First-principles data

- La7Se10 (space group P-1): DFT-r2SCAN elastic shear modulus 19 GPa, elastic modulus 50 GPa
- B4As3P (space group I-42m): DFT-r2SCAN elastic shear modulus 145 GPa, elastic modulus 329 GPa
- PtAuSn2 (space group P-3m1): r2SCAN+rVV10 elastic shear modulus 29 GPa, elastic modulus 79 GPa
- Au6PbSn (space group P4/nmm): DFT-PBEsol elastic shear modulus 5 GPa, elastic modulus 16 GPa
- Ni3Ga2Al (space group Cmmm): DFT-PBEsol elastic shear modulus 60 GPa, elastic modulus 161 GPa
- thallium metaborate (space group R-3c): r2SCAN+rVV10 elastic shear modulus 9 GPa, elastic modulus 24 GPa
- TiW2O6 (space group P21/c): DFT-r2SCAN elastic shear modulus 118 GPa, elastic modulus 307 GPa
- Fe9Zn (space group R-3m): DFT-r2SCAN elastic shear modulus 55 GPa, elastic modulus 148 GPa
- LuHfN2 (space group R-3m): DFT-r2SCAN elastic shear modulus 179 GPa, elastic modulus 428 GPa
- Bi2MgS4 (space group Fd-3m): r2SCAN+rVV10 elastic shear modulus 20 GPa, elastic modulus 53 GPa
- Cs8NbMo3O16 (space group P-1): r2SCAN+U elastic shear modulus 9 GPa, elastic modulus 24 GPa
- SrBe3O4 (space group P-62c): DFT-r2SCAN elastic shear modulus 84.9 GPa, elastic modulus 214 GPa
- La2RuPtAl2 (space group Pmc21): DFT-r2SCAN elastic shear modulus 21 GPa, elastic modulus 58 GPa
- Ru2TaSn (space group I4/mmm): DFT-r2SCAN elastic shear modulus 107 GPa, elastic modulus 280 GPa
- YFe5Ge (space group P4/nmm): DFT-r2SCAN elastic shear modulus 44 GPa, elastic modulus 117 GPa
- LaAg35 (space group P-6m2): DFT (LDA) elastic shear modulus 32 GPa, elastic modulus 87 GPa
- FeRuGe3 (space group P-4c2): DFT-r2SCAN elastic shear modulus 89 GPa, elastic modulus 224 GPa
- lithium fluoride (space group P63/mmc): DFT-r2SCAN elastic shear modulus 53 GPa, elastic modulus 130 GPa [lab value: LiF (cubic, Fm-3m): Young's modulus 116 GPa (polycrystal, 293 K); LiF (rock salt, Fm-3m): shear modulus 48.82 GPa (295 K, adiabatic, Hill average from single-crystal constants, ultrasonic pulse)]
- Zr20Sb12N3Te (space group P-31m): DFT-r2SCAN elastic shear modulus 60 GPa, elastic modulus 153 GPa
- BaNb2O3 (space group I4/mmm): DFT-r2SCAN elastic shear modulus 70 GPa, elastic modulus 184 GPa
- LiScHf4Zr15O39 (space group P1): DFT-r2SCAN elastic shear modulus 94 GPa, elastic modulus 242 GPa
- CsCo8Ni12N4 (space group P4/mmm): DFT-r2SCAN elastic shear modulus 25 GPa, elastic modulus 65 GPa
- Al4Sn3Ta3S20 (space group P1): DFT-r2SCAN elastic shear modulus 12 GPa, elastic modulus 30 GPa
- ScFe2Sn (space group I4/mmm): DFT-r2SCAN elastic shear modulus 56 GPa, elastic modulus 143 GPa
- GaTeCl (space group Pnnm): r2SCAN+rVV10 elastic shear modulus 15 GPa, elastic modulus 38 GPa
- Ba2Cu3Ag (space group Imm2): DFT-r2SCAN elastic shear modulus 18 GPa, elastic modulus 47 GPa
- InAlTeO6 (space group P-31c): r2SCAN+rVV10 elastic shear modulus 96 GPa, elastic modulus 245 GPa
- Ti3Co4Be7Si (space group Fm-3m): DFT-r2SCAN elastic shear modulus 112 GPa, elastic modulus 277 GPa
- copper indium diselenide (space group Pmc21): r2SCAN+rVV10 elastic shear modulus 22 GPa, elastic modulus 60 GPa [lab value: CuInSe2 (I-42d): shear modulus 21.81 GPa (polycrystal, 295 K, from pulse-echo speeds of sound); CuInSe2 (chalcopyrite, I-42d): Young's modulus 68.8 GPa (ultrasound)]
- Pt7AuSb16 (space group R-3): r2SCAN+rVV10 elastic shear modulus 63 GPa, elastic modulus 161 GPa
- MoGaAl (space group Amm2): r2SCAN+rVV10 elastic shear modulus 112 GPa, elastic modulus 273 GPa
- Sc4TeSe5 (space group Fdd2): r2SCAN+rVV10 elastic shear modulus 35 GPa, elastic modulus 85 GPa